Simulation summary

| Compound | Symmetry | Case | Theory | Remark | Volume [Å³/atom] | experimental value |
|---|---|---|---|---|---|---|
| Pt2Ni3Ge2Si3 | P3m1 | - | r²SCAN | - | 15.2 | - |
| barium iron ruthenium oxide (Ba5Fe2RuO10) | I4/mmm, tetragonal | - | PBE+U | - | 16.6 | - |
| Eu-Cd-Zn compound Eu2CdZn | P4/mmm, tetragonal | at 1 GPa | PET-OMat-S (machine-learned potential) | - | 27.6 | - |
| Zn2PBr | P-6m2, hexagonal | - | SevenNet-0 (machine-learned potential) | - | 22.7 | - |
| Sn2Ge5Si | P3m1, trigonal | - | DFT-LDA | - | 24.6 | - |
| InBN2 | P-6m2, hexagonal | - | PET-OMAD-S (machine-learned potential) | - | 11.5 | - |
| PdPbBi | I4mm | +0.5% biaxial strain in the (001) plane | optB88-vdW | - | 27.0 | - |
| α-titanium | P63/mmc, hexagonal | - | PET-MAD-S 1.6 (machine-learned potential) | - | 17.4 | volume 17.66 Å³/atom (diffraction) |
| rutile-type zirconium(IV) oxide | - | - | PET-MAD-S 1.6 (machine-learned potential) | - | 12.9 | ZrO2 (P21/c): volume 11.72 Å³/atom (diffraction) |
| MoAsF | R3m, rhombohedral | +1.5% uniaxial strain along [1-100] | PBE+D3(BJ) | - | 16.1 | - |
| iron zinc oxide (Fe5ZnO8) | F-43m, cubic | -0.5% uniaxial strain along [111] | GGA-PBEsol | not the ground state | 9.4 | - |
| CoNiSi4 | C2/m | - | GGA-PBE | - | 13.1 | - |
| lanthanum silver titanium oxide (La2Ag2Ti3O10) | I4/mmm, tetragonal | at 7.5 GPa | DFT-LDA | - | 11.3 | La2Ag2Ti3O10 (I4/mmm) at ambient pressure: volume 12.43 Å³/atom (diffraction) |
| scandium indium nitride (ScInN2) | P3m1, trigonal | - | PET-OMat-S+D3(BJ) (machine-learned potential) | - | 14.9 | - |
| cubic strontium tin oxide | Pm-3m, cubic | -1% uniaxial strain along [111] | GGA-PBEsol | - | 13.3 | unstrained SrSnO3 (Pnma): volume 13.07 Å³/atom (diffraction) |
| BAlAsSb | R3m, rhombohedral | - | rSCAN | - | 21.2 | - |